Computed values

At the LDA level, Sb2S3 (Pnma) shows a volume per atom of 23.0 Å3/atom. In experiments on it, the volume is 24.37 Å³/atom (diffraction). At the HSE06 level, an ordered AlP0.5As0.5(11-20) slab (P3m1) (11.9 Å thick film) shows an electron affinity χ of 3.63 eV. At the PET-OMAD-S+D3(BJ) (machine-learned potential) level, 2H-CdI2 (P-3m1) shows a volume per atom of 32.2 Å3/atom. Experimentally, CdI2 (P3m1) has a volume of 35.47 Å³/atom (diffraction). According to AM05, L10 TiGa has a mean density of states in a window of roughly ±0.2 eV centred on E_F of 0.716 states/eV per atom and a mean Fermi speed of 4.174 10⁵ m/s. According to PBE, the (010) surface of Si2N2O (Cmc21) (8.3 Å film) has an ionization energy of 6.54 eV. According to MS2, CrSBr (Pmmn) has a magnetization M of 1.00 μ_B/atom. Experimentally, CrSBr (Pmmn) has a saturation moment per atom of 0.9167 μB (orthorhombic layered van der Waals, single crystal, in a saturating field, magnetization). At the PBEsol level, an ordered Sn0.2Ge0.8Te(010) slab (Cm) (4.2 Å thick film) shows an ionization energy of 4.41 eV. According to PBEsol, a neutral vanadium vacancy in VNbO4 (P-421m) (supercell size: 24 atoms) has an average outward relaxation of the first-neighbor shell around the defect of 0.166 Å and a max. displacement of host atoms of 0.275 Å.